Computed values

- Ga4CuRu3 in R-3m, no. 166, under 8 GPa: MACE-MPA-0 (machine-learned potential) volume 13 Å³/atom
- CdCu2SiTe4 in C2, no. 5: B3PW91 onset of strong absorption (10 per μm) 2.291 eV, reflectance at 589 nm 31.88 %, refractive index at 589 nm 3.570, extinction coefficient at 589 nm 0.281, refractive index at 193 nm 2.272, extinction coefficient at 193 nm 2.307
- InPd7 in I4/mmm, no. 139: LDA (VWN) computed band gap 0.0 eV
- skippenite (Bi2Se2Te) in R-3m, no. 166, [0001] axis strained by +3.6%, remaining dimensions unchanged: r2SCAN+D3(BJ) median energy of the optical transitions 2.595 eV, energy relative to the unstrained cell 3.509 meV/atom, uniaxial stress, positive in tension 0.952 GPa
- LiLuPtGe in F-43m: HSE06 computed smallest direct gap 0.977 eV, hole mass (harmonic mean over directions) 0.189 m_e
- HgZnMg4As4 in P3m1, no. 156: HSE06 lattice constant a 4.213 Å, lattice constant c 13.58 Å, density 5.273 g/cm³, mean distance to the nearest neighbour 2.668 Å, shortest distance from Mg to its first shell of neighbours 2.586 Å, longest distance from Mg to its first shell of neighbours 3.002 Å
- InTe2 in P-3m1, no. 164, (10-10) plane strained biaxially by -0.5%: MACE-MPA-0 (machine-learned potential) (remark: doubtful: this method may have relaxed the cell to another structure than the given one) energy relative to the unstrained cell -8.481 meV/atom, mean in-plane stress, positive in tension -0.086 GPa
- SnKAs in P63mc, no. 186, (10-10) plane strained biaxially by -1%: PET-MAD-S 1.6 (machine-learned potential) energy relative to the unstrained cell 1.053 meV/atom, mean in-plane stress, positive in tension -0.547 GPa
- Zr2RuSi3 in P63/mmc: HISS volume 15 Å³/atom
- Pd9Co2Mn in P4/mmm, no. 123: PET-OMat-S (machine-learned potential) (remark: without LO-TO splitting) highest zone-center phonon frequency 210 cm-1
- Au3Ni4Cr in I4/mmm, no. 139: PBEsol density 13.91 g/cm³, mean distance to the nearest neighbour 2.589 Å, lattice constant a 3.842 Å, lattice constant c 14.20 Å, mean distance from the Ni site to its 12 nearest neighbours 2.650 Å
- tetragonal calcium titanium oxide in I4/mcm, no. 140, +1.6% strain applied along the [100] axis: GW (G0W0 from r2SCAN) computed band gap 3.9 eV; vs experimental value: unstrained CaTiO3 (Pnma): band gap = 3.2 eV (powder, 295 K, UV-vis absorption)
- carbon dioxide-III, under 0.5 GPa: r2SCAN+D3(BJ) mean electron effective mass 0.71 m_e
- NiAl2 in Fm-3m: LDA density of states within about 0.2 eV of the Fermi level 0.419 states/eV per atom, mean Fermi velocity 9.138 10⁵ m/s, shear modulus (Hill average) 58.24 GPa, Young's modulus (Hill average) 151.6 GPa, elastic constant C11 209.9 GPa, elastic constant C12 86.08 GPa
- SrAgAs in P-6m2: HSE06 density of states within about 0.2 eV of the Fermi level 0.053 states/eV per atom, shear modulus (Hill average) 29.47 GPa, Young's modulus (Hill average) 74.41 GPa, elastic constant C11 122.5 GPa, elastic constant C12 50.57 GPa, elastic constant C13 14.40 GPa
- HfOI2 in R3m, no. 160: rev-vdW-DF2 bulk modulus 47 GPa